First-principles data

crystal & space group & system & theory & result & experimental value \\
\hline
Li4SnSiS6 & No. 1 & - & r2SCANh & calculated smallest valence-to-conduction band gap at the same k-point 3.625 eV; median optical transition energy E_med 7.872 eV & - \\
Ag2BiScSe4 & Amm2 & - & vdW-DF-cx & calculated smallest valence-to-conduction band gap at the same k-point 0.742 eV & - \\
C2H6Cl5TaS & No. 36 & - & mTASK & calculated smallest valence-to-conduction band gap at the same k-point 3.551 eV & - \\
InSiTe3 & No. 162 & +4.5% shear strain between [11-20] and [1-100] & HSE06+D3(BJ) & calculated smallest valence-to-conduction band gap at the same k-point 1.176 eV; median optical transition energy E_med 4.006 eV & - \\
Ag3LaGa2O6 & No. 12 & -2% uniaxial strain along [100] & DFT-PBEsol & calculated smallest valence-to-conduction band gap at the same k-point 1.066 eV & - \\
Nb2Br7Cl & Cm & - & TASK & calculated smallest valence-to-conduction band gap at the same k-point 1.326 eV & - \\
β-PbO & Pbcm & +3.6% biaxial strain in the (100) plane & DFT-HSE06 & calculated smallest valence-to-conduction band gap at the same k-point 3.274 eV & unstrained PbO (P4/nmm): smallest direct gap 2.84 eV (300 K, optical absorption) \\
C5FeS5 & No. 15 & - & DFT-r2SCAN & calculated smallest valence-to-conduction band gap at the same k-point 2.247 eV & - \\